DFT results

Within DFT-r2SCAN, MnO (P6$_3$mc) (using the CdO cell parameters) (remark: without LO-TO splitting) is found to have a top zone-centre optical mode of 379 cm-1. In experiments on unstrained MnO (Fm-3m), the highest zone-centre phonon is 267 cm⁻¹ (295 K, infrared reflectivity).
MgCd$_3$S$_3$Se (P3m1) (at p = 2 GPa) was studied in DFT-PBEsol, where its atomic volume equals 24.3 Å3/atom.
Within WC, KMg$_4$Sb$_3$ (R$\bar{3}$m) (ε$_{biax}$ = +2% in the (0001) plane) is found to have a calculated E$_g$ of 0.47 eV.
Cd3Be3Se4Te2 (P3m1) was studied in DFT-HSE06, where its atomic volume equals 24.6 Å3/atom.